| Compound | Space group | Case | Method | Cell volume per atom [Å^3/atom] | experiment |
|---|---|---|---|---|---|
| CoPd | Pm-3m | - | EAM (force field) | 13.1 | - |
| cubic HgCsCl$_{3}$ | Pm$\bar{3}$m, #221 | - | MACE-MPA-0 (machine-learned potential) | 31.6 | volume 32.20 Å³/atom (diffraction) |
| K$_{2}$PtI$_{6}$ (potassium platinum iodide) | P4/mnc, #128 | - | CHGNet 0.3.0+D3(BJ) (machine-learned potential) | 35.6 | volume 37.90 Å³/atom (diffraction) |
| Pd-Pt compound Pd$_{5}$Pt | P$\bar{6}$2m, #189 | - | DFT (PBEsol) | 14.7 | - |
| Mn4Rh4CoIr3Si4 | P-43m | - | DFT (PBEsol) | 12.8 | - |
| Be$_{4}$HgSSe$_{4}$ | R3m, #160 | - | DFT (r2SCAN) | 18.7 | - |
| NaAgF$_{2}$ (sodium silver fluoride) | Pmma, #51 | - | vdW-DF3-opt2 | 14.1 | - |
| Ru-Rh-Ni-Al compound Ru$_{4}$Rh$_{2}$NiAl$_{7}$ | C2/m, #12 | pressurized to 12 GPa | DFT (r2SCAN) | 12.4 | - |
| Ba$_{3}$CaSn$_{2}$O$_{9}$ (barium calcium tin oxide) | P$\bar{3}$m1, #164 | (10$\bar{1}$0)-plane biaxial strain: -3% | MACE-MPA-0 (machine-learned potential) | 15.3 | - |
| SrRuFeO$_{6}$ (strontium ruthenium iron oxide) | P$\bar{3}$1c, #163 | (0001)-plane biaxial strain: -4.5% | DFT (r2SCAN) | 12.5 | - |
| Li$_{2}$SnO$_{3}$ (lithium tin oxide) | Cmc2$_{1}$, #36 | - | MACE-MPA-0 (machine-learned potential) | 12.4 | - |
| Cd$_{2}$PbSTe$_{2}$ | Imm2, #44 | (001)-plane biaxial strain: +0.5% | DFT (r2SCAN) | 35.3 | - |